DFT results

## Au2In2BiSb [P-4m2], +3% biaxial strain in the (001) plane
GGA-PBEsol results
electronic DOS in a window of about ±0.2 eV centered on the Fermi energy: 0.362 states/eV per atom
mean in-plane normal stress in the tension-positive convention: 2.895 GPa

## Rb2CsKAg4S4 [C2/m]
GGA-PBEsol results
remark: without LO-TO splitting
highest Γ-point phonon frequency: 280 cm^-1

## cubic gallium antimonide, at 1.5 GPa
r²SCAN results
directionally averaged lattice thermal conductivity κ$_{L}$ at room temperature: 41.37 W/m-K
mean κ$_{lat}$ of the monoisotopic crystal at room temperature: 42.64 W/m-K
lab value: GaSb (cubic, F-43m) at ambient pressure: thermal conductivity 0.35 W/(cm K) (298 K)

## orthorhombic gallium oxychloride [Pmmn]
r2SCAN+D3(BJ) results
maximum phonon frequency at Γ (simulation cell): 746.0 cm^-1

## tetragonal MgHf$_{2}$Au$_{3}$ [P4/mmm]
r²SCAN results
cell parameter a: 3.174 Å
unit cell dimension c: 11.12 Å
theoretical density: 14.41 g/cc
mean nearest-neighbour (NN) spacing: 2.895 Å
smallest first-neighbour distance of gold: 2.863 Å
longest Au bond length in the first coordination shell: 3.174 Å

## Sc3Sb [Pm-3n]
AM05 results
volume per atom: 22.0 Å3/atom

## trigonal TiPtSe$_{4}$ [P$\bar{3}$m1]
r2SCAN+D3(BJ) results
ΔH$_{f}$: -0.86 eV/atom

## trigonal TaCo$_{2}$As$_{2}$ [P$\bar{3}$m1], on the lattice of TaCo2P2
r²SCAN results
wavenumber of the lowest-lying optical phonon at the Brillouin zone centre (negative if imaginary): 165.7 cm^-1

## triclinic Al$_{3}$GaO$_{4}$ [P1]
PET-MAD-S 1.6 (machine-learned potential) results
volume per atom: 14.7 Å3/atom

## rhombohedral Zr$_{2}$NbMoC$_{3}$ [R3m]
GGA-PBEsol results
electronic DOS in a window of about ±0.2 eV centered on the Fermi energy: 0.483 states/eV per atom
G$_{Hill}$: 73.32 GPa
E$_{VRH}$: 199.0 GPa
second-order elastic constant C$_{11}$: 404.7 GPa
second-order elastic constant C$_{12}$: 147.5 GPa
second-order elastic constant C$_{13}$: 143.8 GPa

## In4AsPBi2 [I-4], +1.5% biaxial strain in the (001) plane
GGA-PBEsol results
remark: without LO-TO splitting
highest Γ-point phonon frequency: 286 cm^-1

## triclinic Bi$_{5}$SbWO$_{12}$ [P1], +4.5% biaxial strain in the (010) plane, other dimensions held
r²SCAN results
E$_{strained}$ − E$_{unstrained}$: 20.66 meV atom⁻¹
mean in-plane normal stress in the tension-positive convention: 3.848 GPa

## orthorhombic TiPdZn$_{2}$ [Pmmn]
SCAN results
electronic DOS in a window of about ±0.2 eV centered on the Fermi energy: 0.445 states/eV per atom

## Ta3NbAsBi3 [Cm]
PET-OMAD-S (machine-learned potential) results
G$_{Hill}$: 55.09 GPa
E$_{VRH}$: 144.5 GPa
Poisson's ratio (Hill): 0.312
longitudinal sound velocity v$_{l}$ (polycrystalline): 3.908 km s⁻¹
polycrystalline transverse sound velocity: 2.044 km s⁻¹
elastic Debye temperature θ$_{D}$: 246.5 K

## 6H-zinc sulfide [P6$_{3}$mc], at 1.5 GPa
HSE results
volume per atom: 19.6 Å3/atom
lab value: ZnS (8-layer polytype, P63mc) at ambient pressure: volume 19.71 Å³/atom (diffraction)

## CaMnF6 [R-3m]
vdW-DF-C09 results
largest on-site spin moment: 2.634 Bohr magnetons

## stannite Cu$_{2}$HgSiTe$_{4}$
LDA results
ΔH$_{f}$: -0.07 eV/atom

## CuAgIn4 [P4/mmm], on the lattice of AuAgIn4
GGA-PBEsol results
computed VBM–CBM gap: 0.00 eV

## orthorhombic RbAgH$_{2}$Br$_{4}$ [I222]
r2SCAN+D3(BJ) results
remark: doubtful
harmonic mean of the directional hole effective masses: 1.956 m₀

## rhombohedral Y$_{3}$Sc$_{2}$Al$_{2}$N$_{7}$ [R$\bar{3}$m]
optB88-vdW results
remark: doubtful: it includes the strain energy of another functional's geometry
ΔH$_{f}$: -1.74 eV/atom

## monoclinic RbCsAg$_{3}$AuSb$_{2}$ [Cm]
r2SCAN+SOC results
harmonic mean of the directional hole effective masses: 0.353 m₀

## tetragonal Pt$_{4}$Ag$_{6}$LiAu [I4/mmm]
MACE-MPA-0 (machine-learned potential) results
volume per atom: 16.7 Å3/atom

## wolframite-type nickel molybdate [P2/c], -2% biaxial strain in the (010) plane
HSE results
remark: not the ground state
cell parameter a: 4.512 Å
unit-cell parameter b: 5.803 Å
unit cell dimension c: 4.752 Å
theoretical density: 5.837 g/cc
mean nearest-neighbour (NN) spacing: 1.835 Å
smallest first-neighbour distance of nickel: 1.997 Å

## CsLiPbF6 [P312]
r²SCAN results
remark: without LO-TO splitting
highest Γ-point phonon frequency: 507 cm^-1

## orthorhombic In$_{2}$GaBP$_{3}$Sb [Amm2]
AM05 results
enthalpy of mixing ΔH$_{mix}$ from the Amm2 end members In$_{3}$BP$_{3}$Sb and Ga$_{3}$BP$_{3}$Sb: 28.41 meV atom⁻¹

## cubic Sr$_{6}$ZrO$_{8}$ [Fm$\bar{3}$m]
r²SCAN results
wavenumber of the lowest-lying optical phonon at the Brillouin zone centre (negative if imaginary): 70.01 cm^-1
directionally averaged lattice thermal conductivity κ$_{L}$ at room temperature: 4.995 W/m-K
mean κ$_{lat}$ of the monoisotopic crystal at room temperature: 5.009 W/m-K

## cubic GaAl$_{3}$N$_{4}$ [P$\bar{4}$3m]
GGA-PBEsol results
volume per atom: 10.7 Å3/atom

## WC-type tungsten mononitride
GGA-PBEsol results
B$_{0}$: 407 GPa
lab value: bulk modulus 342 GPa (powder, hydrostatic volume compression)

## trigonal YAgSeS [P3m1], 1 + 1 superlattice
GGA-PBEsol results
remark: doubtful
CBM effective mass: 0.25 m₀

## LaInS2 [R3m]
LDA results
harmonic mean of the directional hole effective masses: 0.445 m₀

## hexagonal Sc$_{3}$IrGa$_{2}$Al$_{3}$ [P$\bar{6}$2m]
SCAN results
electronic DOS in a window of about ±0.2 eV centered on the Fermi energy: 0.347 states/eV per atom

## orthorhombic Sr$_{2}$Lu$_{2}$AgAuS$_{6}$ [Amm2]
r2SCAN+D4 results
mean clamped-ion dielectric constant: 6.138
directionally averaged long-wavelength refractive index: 2.477